Calculations on InAl2PAs2 (space group I-4m2, #119) (under 0.5 GPa pressure) with GGA-PBEsol yield a lowest optical phonon at the zone centre (negative if imaginary) of 61.49 cm⁻¹.
With GGA-PBE, we obtain for W2MoO9 (space group Cmmm, #65) a lowest optical phonon at the zone centre (negative if imaginary) of -389.6 cm⁻¹.
Calculations on ordered In0.25Ga0.75N (space group P6_3mc, #186) (under +2.25% shear between [1-100] and [0001]) with GGA-PBEsol yield a lowest optical phonon at the zone centre (negative if imaginary) of 101.0 cm⁻¹.
Calculations on ordered Cu3Ta0.5Nb0.5S4 (space group P-42m, #111) with PET-OMAD-S (machine-learned potential) yield a lowest optical phonon at the zone centre (negative if imaginary) of 43.89 cm⁻¹.
With PET-OMat-S (machine-learned potential), we obtain for lonsdaleite-type tin (-1% (11-20) biaxial strain) a lowest optical phonon at the zone centre (negative if imaginary) of 29.32 cm⁻¹.
Calculations on HfNbN2 (space group P-6m2, #187) (lattice parameters set to HfMoN2 values) with SevenNet-0 (machine-learned potential) yield a lowest optical phonon at the zone centre (negative if imaginary) of 145.8 cm⁻¹.
With PET-OMat-S (machine-learned potential), we obtain for Li6CoBi2 (space group P-62m, #189) a lowest optical phonon at the zone centre (negative if imaginary) of 29.24 cm⁻¹.
Calculations on La2ZnVO6 (space group P4/mmm, #123) with PET-OMat-S (machine-learned potential) yield a lowest optical phonon at the zone centre (negative if imaginary) of -97.10 cm⁻¹.
With PET-OMat-S (machine-learned potential), we obtain for ZrWC2 (space group P4/mmm, #123) a lowest optical phonon at the zone centre (negative if imaginary) of 156.2 cm⁻¹.
Calculations on ordered HgS0.25Te0.5Se0.25 (space group Pmm2, #25) with MACE-MPA-0 (machine-learned potential) yield a lowest optical phonon at the zone centre (negative if imaginary) of 21.96 cm⁻¹.
With MEAM (force field), we obtain for B2 AlPd (uniaxial ε_[110] = +1.6%, ε_⊥ = 0) a lowest optical phonon at the zone centre (negative if imaginary) of 241.3 cm⁻¹.
With GGA-PBE, we obtain for CoPt3Si4 (space group Pm, #6) a lowest optical phonon at the zone centre (negative if imaginary) of 58.84 cm⁻¹.
With PW91, we obtain for wurtzite aluminum nitride a lowest optical phonon at the zone centre (negative if imaginary) of 238.8 cm⁻¹, a mean electronic relative permittivity of 4.510, a long-wavelength refractive index (mean over directions) of 2.124 and a birefringence (extraordinary less ordinary index) of 0.052. As measured, AlN (P63mc) has an electronic permittivity of 4.6 and a refractive index of 2.1 (infrared).
With PBE+U, we obtain for Zn6SnO8 (space group Fm-3m) a lowest optical phonon at the zone centre (negative if imaginary) of 74.41 cm⁻¹.
With MACE-MPA-0 (machine-learned potential), we obtain for AgLi7O4 (space group R-3m, #166) a lowest optical phonon at the zone centre (negative if imaginary) of -89.31 cm⁻¹.
With GGA-PBE, we obtain for Sc3AlGaN5 (space group Imm2) (+0.75% biaxial strain in the (010) plane) a lowest optical phonon at the zone centre (negative if imaginary) of 53.03 cm⁻¹.
With SevenNet-0 (machine-learned potential), we obtain for Mg2ZnGe (space group Cmcm, #63) (remark: doubtful: it relaxed to a cell whose proportions differ from the given one's by over 8%) a lowest optical phonon at the zone centre (negative if imaginary) of 55.75 cm⁻¹.
Calculations on ordered ScGa0.5Al0.5O3 (space group P-6m2, #187) with LDA yield a lowest optical phonon at the zone centre (negative if imaginary) of 128.2 cm⁻¹, a mean electronic relative permittivity of 4.280, a long-wavelength refractive index (mean over directions) of 2.069 and a birefringence (extraordinary less ordinary index) of -0.068.
With optB88-vdW, we obtain for rutile tin dioxide (space group P4_2/mnm, #136) a lowest optical phonon at the zone centre (negative if imaginary) of -46.08 cm⁻¹.
Calculations on omeiite (OsAs2) (space group Pnnm) (+0.5% biaxial strain in the (010) plane) with LDA yield a lowest optical phonon at the zone centre (negative if imaginary) of 128.2 cm⁻¹.
Calculations on germanium monosulfide (GeS) (space group R3m, #160) with PET-OMAD-S (machine-learned potential) yield a lowest optical phonon at the zone centre (negative if imaginary) of 116.0 cm⁻¹.
With MACE-MPA-0 (machine-learned potential), we obtain for PbSi4C3Ge2 (space group I-4m2, #119) (remark: doubtful: it relaxed to a cell whose proportions differ from the given one's by over 8%) a lowest optical phonon at the zone centre (negative if imaginary) of 55.06 cm⁻¹.
With GGA-PBEsol, we obtain for Mg2AgCd (space group Fm-3m, #225) (under 2 GPa pressure) a lowest optical phonon at the zone centre (negative if imaginary) of 86.37 cm⁻¹.
With GGA-PBEsol, we obtain for AlYO3 (space group P3m1, #156) (+2% (0001) biaxial strain) a lowest optical phonon at the zone centre (negative if imaginary) of 142.4 cm⁻¹ and a mean electronic relative permittivity of 4.196. When unstrained AlYO3 (orthorhombic distorted perovskite (Pbnm), Pnma) is measured, the electronic permittivity is 3.677 (single crystal, along a, 300 K, spectroscopic ellipsometry).
With GFN1-xTB (tight binding), we obtain for h-boron nitride (+3% [11-20] uniaxial strain) a lowest optical phonon at the zone centre (negative if imaginary) of 18.42 cm⁻¹.
Calculations on Ru2Nb3N5 (space group R-3m, #166) with PET-OMAD-S (machine-learned potential) yield a lowest optical phonon at the zone centre (negative if imaginary) of 68.51 cm⁻¹.
Calculations on ordered SnS1.25Se0.75 (space group Cm, #8) with MACE-MPA-0+D3(BJ) (machine-learned potential) yield a lowest optical phonon at the zone centre (negative if imaginary) of 28.38 cm⁻¹.
Calculations on hafnium ditelluride (HfTe2) (space group P-3m1, #164) (-4.5% [1-100] uniaxial strain) with LDA yield a lowest optical phonon at the zone centre (negative if imaginary) of 105.0 cm⁻¹.
Calculations on Ba2PbTi3O9 (space group P-3m1, #164) with GGA-PBEsol yield a lowest optical phonon at the zone centre (negative if imaginary) of -166.3 cm⁻¹, a mean electronic relative permittivity of 7.295, a long-wavelength refractive index (mean over directions) of 2.701 and a birefringence (extraordinary less ordinary index) of -0.010.
With PW91, we obtain for Mg2CdZnO4 (space group P4/mmm) (-0.5% biaxial strain in the (100) plane) a lowest optical phonon at the zone centre (negative if imaginary) of 99.72 cm⁻¹.
With GGA-PBE, we obtain for Si4C3Ge (space group P-43m, #215) a lowest optical phonon at the zone centre (negative if imaginary) of 199.0 cm⁻¹.
Calculations on cubic calcium zirconate (under 4.5 GPa pressure) with r²SCAN yield a lowest optical phonon at the zone centre (negative if imaginary) of -180.3 cm⁻¹.